{"formula": "BaCu2SiSe4", "sg": "I222, orthorhombic", "xc": "r2SCAN+rVV10", "formation energy [eV per atom]": -0.87}
{"formula": "K2NaInAs2", "sg": "Ibam", "xc": "HSEsol", "formation energy [eV per atom]": -0.58}
{"formula": "ordered Hg0.75Zn0.25Cl", "sg": "C2/m, monoclinic", "xc": "r2SCAN+D4", "formation energy [eV per atom]": -0.88}
{"formula": "Mn2F5", "sg": "Imma, orthorhombic", "xc": "r2SCAN+U", "formation energy [eV per atom]": -2.85}
{"formula": "PbPt2I6", "sg": "P-1, triclinic", "xc": "r2SCAN+rVV10", "formation energy [eV per atom]": -0.25}
{"formula": "K3BaCu7S6", "sg": "C2/m, monoclinic", "xc": "r2SCAN", "formation energy [eV per atom]": -0.87}
{"formula": "LiVF3", "sg": "Pnc2, orthorhombic", "xc": "r2SCAN+rVV10", "formation energy [eV per atom]": -3.07}
{"formula": "SnBrCl", "sg": "Cm", "xc": "r2SCAN+rVV10", "formation energy [eV per atom]": -0.93}
{"formula": "RbMnO2", "sg": "Pmmn, orthorhombic", "xc": "r2SCAN+U+rVV10", "formation energy [eV per atom]": -1.87}
{"formula": "Ba3MgPa2O9", "sg": "Cm, monoclinic", "xc": "r2SCAN", "formation energy [eV per atom]": -3.48}
{"formula": "LuAlSe3", "sg": "Cmc21", "xc": "r2SCAN+rVV10", "formation energy [eV per atom]": -1.53}
{"formula": "Hf3W5Si2H10", "sg": "P4mm", "xc": "r2SCAN", "formation energy [eV per atom]": -0.19}
{"formula": "ZnZrTa2O8", "sg": "P2, monoclinic", "xc": "r2SCAN", "formation energy [eV per atom]": -3.02}
{"formula": "YScMgZn", "sg": "F-43m, cubic", "xc": "PBE", "formation energy [eV per atom]": -0.18}
{"formula": "ScTaO4", "sg": "P21212, orthorhombic", "xc": "r2SCAN", "formation energy [eV per atom]": -3.45}
{"formula": "TlBi2O4Cl", "sg": "P4/mmm", "xc": "HSE06", "formation energy [eV per atom]": -1.00}
{"formula": "Cs5(O2)F5", "sg": "Cmmm, orthorhombic", "xc": "HSE06+D3", "formation energy [eV per atom]": -2.31}
{"formula": "BiCdO2I", "sg": "P4/mmm, tetragonal", "xc": "r2SCAN+rVV10", "formation energy [eV per atom]": -1.16}
{"formula": "Fe2Co", "sg": "P-3m1, trigonal", "xc": "r2SCAN", "formation energy [eV per atom]": -0.16}
{"formula": "Gd2PI2", "sg": "P-3m1, trigonal", "xc": "r2SCAN+rVV10", "formation energy [eV per atom]": -1.73}
{"formula": "Ni2GaAlSn", "sg": "P3m1, trigonal", "xc": "PBE", "formation energy [eV per atom]": -0.36}
{"formula": "Ba2Pd3In", "sg": "R-3m, rhombohedral", "xc": "r2SCAN", "formation energy [eV per atom]": -0.59}
{"formula": "Ba2NF", "sg": "I41/amd, tetragonal", "xc": "r2SCAN", "formation energy [eV per atom]": -1.92}
{"formula": "Rh2MnSb", "sg": "I4/mmm", "xc": "r2SCAN+rVV10", "formation energy [eV per atom]": -0.51}
{"formula": "KBaVSe4", "sg": "P21/m, monoclinic", "xc": "PBE", "formation energy [eV per atom]": -1.25}
{"formula": "FeAsO4", "sg": "P3121", "xc": "r2SCAN", "formation energy [eV per atom]": -1.44, "measured": "FeAsO4 (P21/c): formation enthalpy = -899 kJ/mol (298.15 K, calorimetry)"}
{"formula": "MnHfTaO6", "sg": "Pc, monoclinic", "xc": "PBE", "formation energy [eV per atom]": -2.67}
{"formula": "ZrCu", "sg": "P4/nmm", "xc": "r2SCAN", "formation energy [eV per atom]": -0.12}
{"formula": "CaNiO3", "sg": "P63mc, hexagonal", "xc": "r2SCAN", "formation energy [eV per atom]": -1.87}
{"formula": "ordered Rb0.5K2.5OCl", "sg": "Amm2, orthorhombic", "xc": "r2SCAN+rVV10", "formation energy [eV per atom]": -1.60}
{"formula": "Y2RuSi2", "sg": "C2/m, monoclinic", "xc": "r2SCAN", "formation energy [eV per atom]": -0.92}
{"formula": "PdAsSe", "sg": "P213", "xc": "PBE", "formation energy [eV per atom]": -0.35}